Calculated properties

rock-salt MgS (001) surface, slab thickness = 15.5 Å by r²SCAN -> electron affinity 2.3 eV
Ta2N (P-31m), neutral N vacancy (site 1 of 2), 27-atom cell by rSCAN -> density of states within about 0.4 eV of the Fermi level 0.458 states/eV per atom
CoNiGeSi (001) surface (P21), slab thickness = 13.8 Å by PBEsol -> work function 4.6 eV
sodium zinc cadmium sulfide (Na4ZnCdS4) (I222), (001) facet, slab thickness = 16.3 Å by LDA -> electron affinity 3.1 eV
CrB-type YGe (110) surface, slab thickness = 12.0 Å by PBE -> density of states within about 0.2 eV of the Fermi level 0.657 states/eV per atom
tungsten molybdenum sulfide (WMoS4) (P-6m2), tungsten-site niobium, sublattice concentration 1/4 by PBEsol (remark: doubtful: it includes the strain energy of another functional's geometry) -> substitution energy -0.6 eV
TiP-type ZrAs (P63/mmc), Si substituting for As (site 1 of 2), 1 in 16 by PBEsol -> lattice constant a 3.778 Å, lattice constant c 12.84 Å, mean distance from the doped site to its 6 nearest neighbours 2.615 Å, change in volume per atom -0.125 %
Sn3S2Se4 (C2/m), 2D slab, 1L by PBE+D3(BJ) -> electron affinity 5.2 eV
hafnium titanium oxide (HfTiO4) (C2/m), neutral vacant hafnium site, 36-atom supercell by PBE -> mean outward shift of the defect site's first shell of neighbours 0.283 Å, largest shift of a host atom 1.278 Å
Hg2GeSe4 (C2) by LDA -> volume 25 Å³ per atom; vs measured: Hg2GeSe4 (I-4): volume 25.87 Å³/atom (150 K, diffraction)
aluminum niobium telluride (AlNbTe4) (P2/m) by PET-OMat-S (machine-learned potential) (remark: doubtful: it includes the strain energy of another functional's geometry) -> formation energy -0.3 eV per atom
θ-Al2Cu (101) surface (I4/mcm), slab thickness = 5.6 Å by optB88-vdW -> work function 4.5 eV
InAlN2 (Pmn21) by PBE -> volume 13 Å³ per atom
Ga2S2Te (I41md), neutral interstitial lithium atom, 30-atom host supercell, chemical potentials taken from the elemental phases by PBE+D3(BJ) -> formation energy -0.3 eV
Tl3AsSe3 (R3m) by PET-OMat-S (machine-learned potential) -> volume 31 Å³ per atom; vs measured: volume 28.50 Å³/atom (diffraction)
platinum palladium germanide (PtPdGe2) (P21) by PBEsol -> density of states within about 0.4 eV of the Fermi level 0.327 states/eV per atom